crystal; symmetry; system; theory; remark; result; measured
KSnSbI₆; P312; -; HSE; -; calculated band gap 2.57 eV; -
K₆Ni₂O₇; P-1; -; r²SCAN; -; "calculated density 2.94 g cm⁻³; energy relative to competing phases 32 meV/atom; atomisation energy per atom 3.57 eV per atom"; -
Ag₃Ni₂F₇; C2/m; -; r2SCAN+U; -; enthalpy of formation -1.66 eV per atom; -
spinel CdSc₂S₄; -; -; HSEsol; -; magnetic moment per atom 0.00 μB/atom; -
SrV2O6; C2/m; no spin; r²SCAN; -; enthalpy of formation -2.81 eV per atom; -
CrO₂Cl₂; Fdd2; -; GGA-PBE; -; volume 31.3 Å^3/atom; -
Ti₃TaRe₂Pd₂; P4/nmm; -; GGA-PBE; -; volume 15.8 Å^3/atom; -
Pd3Si4Br22; P-1; -; HSE; -; calculated minimum direct band gap 2.44 eV; -
LiNi3O4; Immm; -; r²SCAN; -; enthalpy of formation -1.36 eV per atom; -
Pb(BF₄)₂; P-3m1; -; r2SCAN+rVV10; -; volume 13.3 Å^3/atom; -
CaMn(CO₃)₂; R-3; -; r²SCAN; -; bulk modulus K 97 GPa; -
Si₂As₄O₉F₂; C2; -; GGA-PBE; -; enthalpy of formation -1.88 eV per atom; -
V₃CAs; Cmcm; -; r²SCAN; -; volume 12.0 Å^3/atom; volume 12.21 Å³/atom (diffraction)
hexagonal nickel nitride; -; -; r²SCAN; -; magnetic moment per atom 0.00 μB/atom; -
olivine lithium cobalt phosphate; -; -; r2SCANh; -; volume 10.0 Å^3/atom; volume 10.09 Å³/atom (298 K, diffraction)
LiV₂F₆; P321; -; r2SCAN+U; -; calculated minimum direct band gap 0.28 eV; -
NbReO₂(PO₄)₂; P-1; -; r²SCAN; -; "calculated density 4.79 g cm⁻³; energy relative to competing phases 37 meV/atom; atomisation energy per atom 5.82 eV per atom; D(EF) 0.17 per eV per atom"; -
Ca₂Fe₃O₈; P-1; -; r²SCAN; -; enthalpy of formation -2.07 eV per atom; -
Mn7Cu2Bi8; P-3m1; -; r2SCAN+rVV10; -; magnetic moment per atom 1.60 μB/atom; -
TaRe3; Fm-3m; -; r²SCAN; -; magnetic moment per atom 0.00 μB/atom; -
mercuric selenide; P3₂21; -; GGA-PBE; -; enthalpy of formation -0.20 eV per atom; HgSe (sphalerite, F-43m): formation enthalpy -59.413 kJ/mol (298 K)
B2 LaIn; -; -; r²SCAN; -; magnetic moment per atom 0.00 μB/atom; -
Rh₄Si₅; P2₁/m; -; r²SCAN; -; "calculated density 7.20 g cm⁻³; energy relative to competing phases -1 meV/atom; atomisation energy per atom 5.77 eV per atom; D(EF) 0.13 per eV per atom"; density 7.32 g/cm³ (Rh4Si5 type)
Bi₂Fe₂Mo₂O₁₃; P312; -; r²SCAN; the magnetic order is undecided; magnetic moment per atom 0.11 μB/atom; -
Cu2PtCl6; Pnnm; -; r2SCAN+rVV10; -; "calculated density 4.40 g cm⁻³; atomisation energy per atom 3.16 eV per atom"; -
K₃(CO₃)F; R-3c; -; GGA-PBE; -; volume 17.1 Å^3/atom; volume 16.27 Å³/atom (diffraction)
silver tin diselenide; I4₁/amd; -; HSEsol; -; "calculated density 7.18 g cm⁻³; energy relative to competing phases 35 meV/atom"; AgSnSe2 (cubic, Fm-3m): density 6.97 g/cm³
Hg4MnS5; R3m; -; r2SCAN+rVV10; -; "maximum magnetic moment on an individual atom 4.19 μB; magnetization 0.00 T; lowest energy among non-FM spin configurations, referenced to FM -62 meV per magnetic atom"; -
BaMgHgAs₂; P3m1; -; HSE; -; calculated minimum direct band gap 0.19 eV; -
TaIr₆Zn; Fm-3m; -; GGA-PBE; -; "shear modulus μ 147.6 GPa; E-modulus 379 GPa"; -
WTe₂Cl₄; Cm; -; r2SCAN+D4; -; magnetic moment per atom 0.00 μB/atom; -
K₃Mn₂Sc₂F₁₃; I4/mmm; -; r2SCAN+U; -; enthalpy of formation -3.51 eV per atom; -